Computed values

orthorhombic MgSb₂Se₄ (Cmc2₁, no. 36) by r2SCAN+rVV10 -> crystallographic density Dx 5.14 g/cc, E_hull (compound itself excluded from the hull) -2 meV/atom, cohesive energy Ec 3.23 eV per atom
orthorhombic NaRhPb₂ (Cmcm, no. 63) by r²SCAN -> crystallographic density Dx 9.45 g/cc, E_hull (compound itself excluded from the hull) 50 meV/atom, cohesive energy Ec 3.21 eV per atom, DOS at EF 0.51 per eV per atom
(114)-oriented tetragonal La₃Ni₂B₂N₃ surface (I4/mmm, no. 139), ISPIN = 1 by r²SCAN -> surface energy γ 1.2 J/m^2
Al2TiN3 (P-3m1), (01-12) surface by r²SCAN -> surface energy γ 1.6 J/m^2
monoclinic Al₂Si₂O₇ (C2/c, no. 15) by HSE -> theoretical min. direct gap 7.20 eV
hexagonal Zr₅Sn₃S (P6₃/mcm, no. 193) by r²SCAN -> magnetic moment per atom 0.0 Bohr magnetons per atom
cubic Ca₆ZrO₈ (Fm3̄m, no. 225) by diffusion Monte Carlo on cohesion (with LDA's fixed nodes) -> atomisation energy per atom calculated with diffusion QMC 5.873 eV per atom
tetragonal Rb₂MnF₅ (P4/mmm, no. 123) by r2SCAN+U -> largest atomic magnetic moment 3.28 μB, saturation magnetisation μ_0M_s 0.00 T, energy gain of the FM state over the most stable alternative spin configuration -44 meV per magnetic atom; vs measured: ordered moment 3.3 μB (for Mn, neutron powder diffraction)